Simulation summary

[HSE06@PBE] In5Cl9 in R-3c, No. 167, at 1.5 gigapascals: computed band gap = 3.45 eV
[r²SCAN] ScInAlN3 in P3m1, +1.5% uniaxial strain along [11-20], other dimensions held: computed band gap = 1.70 eV
[HSE06@PBE] Ge4S2SeTe in Cm, No. 8, +1.5% strain applied along the [001] axis: computed band gap = 0.48 eV
[B3LYP] Sr2TiSnO6 in P4/mmm, at 9 GPa: computed band gap = 4.95 eV
[PBE0@PBE] InGa3Al2N6 in P3m1, No. 156: computed band gap = 2.84 eV
[B3LYP] rock-salt MgS in Fm-3m: computed band gap = 4.19 eV
[HSE] InSi2TaO8 in I-4m2: computed band gap = 5.20 eV
[HSE] Ba2ZrTiO6 in Fm-3m, No. 225, +2% strain applied along the [001] axis: computed band gap = 3.87 eV [experimental value: unstrained Ba2ZrTiO6 (alloy, Pm-3m): band gap = 3.3 eV (diffuse reflectance)]